Calculations on CsCl (cesium chloride) (space group P6₃/mmc) with GGA-PBE yield a magnetic moment of 0.00 Bohr magnetons per atom. Calculations on full-Heusler Fe₂MnP with r²SCAN yield a magnetic moment of 0.00 Bohr magnetons per atom. With DD-r2SCANH, we obtain for F₂H₂Na₂O₁₀S₃ (space group P1) a DD-r²SCANH direct–fundamental gap difference E_g,dir − E_g of 0.04 eV. Calculations on Np₂O₆Tl (space group P4bm) with r²SCAN yield a theoretical VBM–CBM gap of 1.10 eV. With r2SCANh, we obtain for AgRb₂S₄Ta (space group Fddd) a theoretical minimum direct energy gap of 3.50 eV, a theoretical E_g (with SOC) of 3.48 eV and a ρ_calc of 4.03 g/cm^3. With HSE06, we obtain for chalcopyrite magnesium silicon phosphide a theoretical VBM–CBM gap of 1.96 eV. As measured, it has a band gap of 2.34 eV (chalcopyrite, UV-vis-NIR transmittance). With GGA-PBE, we obtain for IrLiO₆Sr₂ (space group I4/m) a ρ_calc of 6.27 g/cm^3, an energy above the convex hull of competing phases of -91 meV per atom, an E_coh per atom of 4.93 eV/atom and a DOS(E_F) of 0.63 per eV per atom. With HSE06, we obtain for Br₆TeTl₂ (space group P4/mnc) a theoretical minimum direct energy gap of 2.84 eV and a theoretical E_g (with SOC) of 2.45 eV. In the lab, it shows an optical gap of 2.06 eV (optical). With r2SCAN+rVV10, we obtain for Na2Nb3Tc3Te6 (space group P-6) a V/N of 24.6 A^3/atom. Calculations on AgCO₃ (space group Ama2) with rev-vdW-DF2 yield a theoretical VBM–CBM gap of 0.00 eV. With HSE06, we obtain for NaS₂Sm (space group P3̄m1) (remark: 4f levels left out) a theoretical minimum direct energy gap of 3.56 eV. With GGA-PBE, we obtain for hexagonal cesium nickel fluoride (space group P6₃/mmc) a V/N of 18.7 A^3/atom. Experimentally, it has a volume of 17.60 Å³/atom (diffraction). Calculations on Ni₇Te₄ (space group P4̄m2) with r²SCAN yield a ρ_calc of 8.87 g/cm^3, an energy above the convex hull of competing phases of 108 meV per atom, an E_coh per atom of 3.82 eV/atom and a DOS(E_F) of 0.74 per eV per atom. Calculations on KMn2O(BO3) (space group C2) (start: HSE06) with spin-polarised G0W0@HSE06 yield an energy of the lowest unoccupied d state relative to the CBM (G0W0 on HSE06) of 3.05 eV. With r²SCAN, we obtain for NaNbF₆ (sodium hexafluoroniobate) (space group R3̄) a magnetic moment of 0.00 Bohr magnetons per atom. Calculations on CuPt-ordered InGaAs2 (space group R3m) with HSE06 yield a theoretical VBM–CBM gap of 0.50 eV. When Ga0.5In0.5As (alloy, F-43m) is measured, the band gap is 0.81 eV. Calculations on CuGa₃Rh₄ (space group Im3̄m) with r²SCAN yield a V/N of 13.3 A^3/atom. Calculations on Ni₃O₆Sr (space group C2/m) with r2SCAN+rVV10 yield a ρ_calc of 4.96 g/cm^3, an energy above the convex hull of competing phases of 18 meV per atom and an E_coh per atom of 4.93 eV/atom. With r²SCAN, we obtain for BaCa3O4 (space group Pm-3m) a magnetic moment of 0.00 Bohr magnetons per atom. With r2SCAN with spin-orbit coupling, we obtain for half-Heusler TiPdSn (space group F-43m) (temperature: 300, doping: 20) an n-type conductivity mass at 300 K and a doping level of 10²⁰ cm⁻³ of 1.07 m_e, a doping-optimized n-type power factor at 300 K for a 10 fs scattering time of 13.3 μW/(cm K²), a maximum n-type power factor along the best axis at 300 K (τ = 10 fs) of 13.3 μW/(cm K²), a hole conductivity effective mass m*_c (p = 10²⁰ cm⁻³, T = 300 K) of 1.51 m_e, a p-type power factor maximised over carrier concentration at 300 K for a 10 fs scattering time of 16.3 μW/(cm K²) and a maximum p-type power factor along the best axis at 300 K (τ = 10 fs) of 16.3 μW/(cm K²). With r²SCAN, we obtain for SrCuNpN3 (space group Cmcm) a largest local moment of 1.24 μ_B, a saturation magnetic polarisation J_s of 0.00 T and a ferromagnetic stabilization energy relative to the lowest competing magnetic order of -25 meV per magnetic atom. Calculations on Cr₂Se₄Zn (space group P6₃mc) with r²SCAN yield a largest local moment of 2.98 μ_B, a saturation magnetic polarisation J_s of 0.48 T and a ferromagnetic stabilization energy relative to the lowest competing magnetic order of 8 meV per magnetic atom. In the lab, Cr2Se4Zn (Fd-3m) shows an ordered moment of 3.04 μB (for Cr, at 1.5 K, by neutron diffraction, on a powder). In the lab, Cr2Se4Zn (spinel, Fd-3m) shows a saturation moment per atom of 0.82 μB (in a saturating field, 5 K, magnetometry). With GGA-PBE, we obtain for NaAlH4 (space group I41/a) a theoretical minimum direct energy gap of 4.72 eV. Calculations on Cu₂Na₃P₃Si (space group C2/m) with r2SCAN+rVV10 yield a formation energy per atom of -0.40 eV/atom. Calculations on Co₂Fe₂N (space group P4/mmm) with r²SCAN yield a ρ_calc of 7.65 g/cm^3, an energy above the convex hull of competing phases of 169 meV per atom, an E_coh per atom of 4.72 eV/atom and a DOS(E_F) of 0.60 per eV per atom. Calculations on CoNiO₅P (space group C2/c) with a study of an altermagnet's splitting in HSE06 (with r2SCAN+rVV10's k-mesh correction) (remark: from a coarse k-mesh) yield a HSE06 mean altermagnetic band splitting of 0.072 eV. With r²SCAN, we obtain for BiKLa₄Se₈ (space group I4̄) a ρ_calc of 6.20 g/cm^3, an energy above the convex hull of competing phases of 51 meV per atom and an E_coh per atom of 4.68 eV/atom. With r²SCAN, we obtain for InBi (indium bismuthide) (space group P4/nmm) (NM calculation) a theoretical VBM–CBM gap of 0.00 eV. Calculations on Li₂CuO₂ (lithium cuprate) (space group Immm) with HSE06+D3 yield a largest local moment of 0.71 μ_B, a saturation magnetic polarisation J_s of 0.00 T and a ferromagnetic stabilization energy relative to the lowest competing magnetic order of -2 meV per magnetic atom. As measured, Li2CuO2 (Immm) has an ordered moment of 0.92 μB (for Cu, very low temperature) and a saturation moment per atom of 0.198 μB (single crystal, in a saturating field, 1.45 K, pulsed-field magnetization to 60 T). With HSE06, we obtain for Cs₂F₆GaTl (space group Fm3̄m) a theoretical VBM–CBM gap of 6.09 eV. Calculations on MnGeO₃ (manganese metagermanate) (space group Pmma) with r2SCAN+U yield a V/N of 10.3 A^3/atom. Measurements on MnGeO3 (Pbca) find a volume of 12.20 Å³/atom (diffraction). With r2SCAN+rVV10, we obtain for NaO₅RbTi₂ (space group Cm) a theoretical minimum direct energy gap of 3.91 eV.